DFT results

Compound, Symmetry, Functional, Remark, Calculated band gap [eV], observed
Th2TlSb, R-3m, DFT-LDA, -, 0.0, -
La2TaON3, I4mm, GGA-PBEsol, -, 0.6, -
TiMoB4, Cmcm, r²SCAN, -, 0.0, -
MoO3·2H2O, C2/m, HSE, -, 4.8, -
orthorhombic antiperovskite Ca3GeO, Pnma, HSE, -, 0.7, "Ca3GeO (Imma): band gap = 0.8 eV (powder, diffuse reflectance)"
RbSm2CuSe4, Cmcm, HSE, 4f levels left out, 1.6, -
InGaTe2, P63mc, HSE06+D3, -, 0.6, -
LaSiAsO6, P312, HSE, -, 6.2, -
Ac3CuGeO7, P63, r²SCAN, -, 1.8, -
CsYTe2, R-3m, HSE, -, 1.9, -
orthorhombic PbCl2, -, DD-RSH-CAM with spin-orbit coupling, -, 4.9, "band gap = 4.86 eV (probably a direct gap, at an unstated temperature, from optical spectra, on microcrystals embedded in NaCl)"
Ta2Pt2GaAl, P-4m2, HSE, -, 1.3, -
aktashite (Cu6Hg3As4S12), -, HSE, -, 1.3, -
WO3, R3, HSE, -, 3.5, "WO3 (phase not stated): band gap = 2.8 eV (indirect, approximate)"
CsRbLi2Cl4, P4mm, r2SCAN+rVV10, -, 5.8, -
wurtzite MgTe, P63mc, DD-r2SCANH with spin-orbit coupling, -, 3.9, "band gap = 3.49 eV (β, wurtzite, direct)"
HgUO3, Pm-3m, HSE, -, 0.0, -
BaSi2, R-3m, r²SCAN, -, 0.0, "BaSi2 (orthorhombic): band gap = 1.3 eV (polycrystal, resistivity vs temperature)"
K3AlBiAs, Pmc21, r²SCAN, -, 0.2, -
K2SrP6, P6/mmm, HSE, -, 1.3, -
Pb2(BO3)F, P63/m, HSE, -, 4.4, -
Sb2Te3, P-3m1, r2SCAN+rVV10, -, 0.4, "Sb2Te3 (tetradymite, R-3m): band gap = 0.3 eV (298 K)"
Li3GeO, P4/mmm, r²SCAN, -, 0.0, -
NaLi2SF, P4/mmm, HSE06+D3, -, 4.9, -
ThTiO4, I41/amd, HSE, -, 5.5, -
Ba2B3S6Cl, R32, HSE, -, 4.0, -
K2ZnSbCl, P63/mmc, HSE, -, 1.5, -
KBr3, Pbcn, DD-r2SCANH with spin-orbit coupling, -, 4.1, -
NaLaGeSe4, Ama2, HSE, -, 2.2, -
BaAlGe, P63/mmc, r2SCAN+rVV10, -, 0.0, "BaAlGe (P-6m2): band gap = 0 eV (a metal, no gap)"
Ag2CdI4, I-4, HSE, -, 2.9, -
MgZn(OH)4, P-3m1, HSE06+D3, -, 5.2, -